Simulation summary

Calculations on Al3PAs2 [P3m1, trigonal] (at 1 GPa) with PBEsol yield a static dielectric constant of 11.
Calculations on Pb2SnS2Te [Immm, orthorhombic] with PBEsol yield a longest distance from Sn to its first shell of neighbours of 3.024 Å.
Calculations on Ca4Sc2Mn2O11 [P4/mmm, tetragonal] with PBE (remark: not the ground state) yield a volume of 12 Å³/atom.
With PBE, we obtain for TaMoIr2 [P4/mmm, tetragonal] a calculated band gap of 0.0 eV.
With r²SCAN, we obtain for Fe2BiSb2O7 [P21, monoclinic] a largest spin moment on one atom of 4.030 μB.
Calculations on cubic ScN with PBEsol (remark: without LO-TO splitting) yield a highest zone-center phonon of 304 cm-1. Experimentally, ScN (Fm-3m) has a highest zone-centre phonon of 340.7 cm⁻¹ (film, spectroscopic ellipsometry).
With PBEsol, we obtain for Sn2HfTiO6 [Amm2] an electron effective mass of 0.96 m_e.
With GFN1-xTB (tight binding), we obtain for GeSi2 [I-4m2, tetragonal] (-1% uniaxial strain along [001]) (remark: without LO-TO splitting) a highest zone-center phonon of 436 cm-1.
Calculations on TaCrAlC [P63mc, hexagonal] with PBEsol yield a density of 8.998 g/cm³, a mean distance to the nearest neighbour of 2.183 Å, a lattice constant a of 2.972 Å, a lattice constant c of 13.12 Å and a mean distance from the Ta site to its 3 nearest neighbours of 2.158 Å.
Calculations on AlGe2TaO6 [Fm-3m] with PBE (remark: doubtful: it includes the strain energy of another functional's geometry) yield a formation energy of -1.9 eV/atom.
With PBE, we obtain for hcp Ir (-1.5% biaxial strain in the (11-20) plane) a calculated band gap of 0.0 eV. Measurements on unstrained Ir (phase not stated) find a band gap of 0 eV (metallic, no gap).
Calculations on Al2SnO5 [Cmcm] (+1.6% biaxial strain in the (001) plane, other dimensions held) with rigid-ion Morse (force field) yield an energy relative to the unstrained cell of 7.856 meV/atom and a mean in-plane stress, positive in tension of 7.029 GPa.
With PBEsol, we obtain for CdAlInTe4 [I-4, tetragonal] a volume of 33 Å³/atom.
With rev-vdW-DF2, we obtain for Se5S [P1, triclinic] (+2% uniaxial strain along [001], other dimensions held) an electron effective mass of 0.15 m_e.
With PBEsol, we obtain for AlInN2 [Pm, monoclinic] a volume of 10 Å³/atom.
Calculations on TiWCP [P-6m2] (+0.5% uniaxial strain along [0001]) with PBE yield a density of states within about 0.2 eV of the Fermi level of 0.414 states/eV per atom, an energy relative to the unstrained cell of 0.216 meV/atom and a uniaxial stress, positive in tension of 1.234 GPa.